Calculated properties

| Compound | Space group | Case | Functional | Remark | Result | observed |
|---|---|---|---|---|---|---|
| TiWNi2Si2 | P21/m | at 5 GPa | DFT-LDA | - | near-Fermi-level density of states (DOS, window half-width ≈ 0.4 eV) 0.618 states/eV per atom | - |
| La2Co2Ge | R-3m | - | GGA-PBEsol | - | theoretical band gap Eg 0.00 eV | - |
| Mg4P2ClI | R-3m | - | vdW-DF3-opt2 | - | theoretical lowest direct bandgap 1.584 eV | - |
| Co2C | Pnnm | -0.75% uniaxial strain along [100] | r2SCAN meta-GGA | - | volume 8.9 Å³ per atom | unstrained Co2C (Pnnm): volume = 9.38 Å³/atom (diffraction) |
| VHg | Pm-3m | - | AM05 | not the ground state | near-Fermi-level density of states (DOS, window half-width ≈ 0.2 eV) 1.271 states/eV per atom; average vF 2.188 10⁵ m/s; spin polarization near the Fermi level 20.00 %; maximum atom-resolved spin moment 0.877 μ_B | - |
| Mn4GaAl3 | Pmmm | spins ferromagnetic | DFT-LDA | - | total magnetic moment per atom 1.17 μB/atom | - |
| Mo5Al2C2N | R-3m | - | r2SCAN meta-GGA | - | lattice parameter a 2.994 Å; cell length c 48.94 Å; ρ 7.495 g/cm^3; mean distance to the closest neighbouring atom 2.248 Å; shortest center-to-vertex distance in the Mo coordination polyhedron 2.083 Å; maximum first-shell bond length around molybdenum 2.178 Å | - |
| Mg2AgGaTe3Se | Cm | Cm order with 50% unlike pairs | AM05 | doubtful: it includes the strain energy of another functional's geometry | ΔEf -0.54 eV atom⁻¹ | - |
| ScBi2SeS3Cl | Cm | +1.5% biaxial strain in the (001) plane, other dimensions held | GGA-PBEsol | doubtful: it relaxed to a cell whose proportions differ from the given one's by over 8% | theoretical lowest direct bandgap 1.749 eV | - |
| DyNb2Al4 | I4/mmm | - | r2SCAN meta-GGA | - | near-Fermi-level density of states (DOS, window half-width ≈ 0.2 eV) 1.454 states/eV per atom; spin polarization near the Fermi level -64.66 %; maximum atom-resolved spin moment 4.802 μ_B | - |
| RuZr2N | Immm | - | r2SCAN meta-GGA | - | ρ 7.574 g/cm^3; mean distance to the closest neighbouring atom 2.111 Å; lattice parameter a 3.224 Å; b-axis lattice constant 4.045 Å; cell length c 10.01 Å; average of the 2 shortest interatomic distances from the Ru site 2.022 Å | - |
| Ir3Co4Pt | P4mm | - | DFT-LDA | - | total magnetic moment per atom 0.63 μB/atom | - |
| Ca3YPt4 | I4/mmm | +0.75% uniaxial strain along [001] | r2SCAN meta-GGA | - | near-Fermi-level density of states (DOS, window half-width ≈ 0.2 eV) 0.301 states/eV per atom; energy difference ΔE with respect to the unstrained lattice 0.373 meV atom⁻¹; uniaxial stress (tension positive) 0.749 GPa | - |
| NbPd6Cu | Amm2 | +1% biaxial strain in the (010) plane | r2SCAN meta-GGA | - | near-Fermi-level density of states (DOS, window half-width ≈ 0.4 eV) 0.699 states/eV per atom; energy difference ΔE with respect to the unstrained lattice 2.899 meV atom⁻¹; direction-averaged in-plane stress σip (positive for tension) 3.076 GPa | - |
| Zr2Sn | I4/mcm | - | PET-OMat-S (machine-learned potential) | - | Voigt–Reuss–Hill shear modulus 67.73 GPa; Young's modulus (Voigt–Reuss–Hill average) 167.8 GPa; elastic stiffness c11 189.6 GPa; elastic stiffness c12 60.69 GPa; elastic stiffness c13 65.58 GPa; elastic stiffness c33 202.8 GPa | - |
| Ge2Ga2S5 | P-3m1 | -3.6% biaxial strain in the (0001) plane, other dimensions held | HSE06 hybrid DFT | - | near-Fermi-level density of states (DOS, window half-width ≈ 0.2 eV) 0.091 states/eV per atom | - |